First-principles data

r²SCAN+rVV10 predicts that lanthanum lutetium oxide (P3m1, no. 156) (+1.5% biaxial strain in the (0001) plane) has a calculated band gap of 4.53 eV. Experiment gives LaLuO3 (Pnma) an optical gap of 5.6 eV (at an unstated temperature, on a single crystal).

PBE+D3(BJ) predicts that MgZn3Se4 (R-3m) has a calculated band gap of 0.00 eV.

DFT-HSE06 predicts that Li3CaGaTe4 (P-43m) has a calculated band gap of 1.44 eV.

B3LYP gives Ge2HfN4 (Cc, no. 9) (+1.5% biaxial strain in the (100) plane, other dimensions held) a calculated band gap of 2.98 eV.

PBE+D3 predicts that ordered Cd0.5Hg0.5Te (P3m1, no. 156) has a calculated band gap of 0.00 eV.

DFT-PBEsol gives MgSc (R-3m, no. 166) a calculated band gap of 0.00 eV.

optB88-vdW gives Sc6InN7 (R-3m) (-2% uniaxial strain along [11-20]) a calculated band gap of 0.18 eV.

PBE0 predicts that Pb3ZrSn2O9 (P-3m1, no. 164) has a calculated band gap of 4.63 eV.

WC predicts that ordered W0.5Mo0.5SSe (P3m1, no. 156) (at 0.5 GPa) has a calculated band gap of 0.65 eV. Measurements on W0.5Mo0.5SSe (alloy, P63/mmc) find an optical gap of 1.74 eV (nanostructure, UV-Vis absorbance).

DFT-HSE06 gives CrSi (P63/mmc) (spins alternating (0001) planes) a calculated band gap of 0.00 eV. Experiment gives CrSi (P213) a band gap of 0 eV (metallic, no gap).

DFT-PBE predicts that Cu2PbO2 (C2/c, no. 15) (-1.5% biaxial strain in the (001) plane) has a calculated band gap of 0.65 eV. When unstrained Cu2PbO2 (C2/c) is measured, the band gap is 1.7 eV (powder, optical measurement).

HSE06@PBE predicts that Sb2AsPO10 (C2, no. 5) (-1.5% uniaxial strain along [001]) has a calculated band gap of 3.97 eV.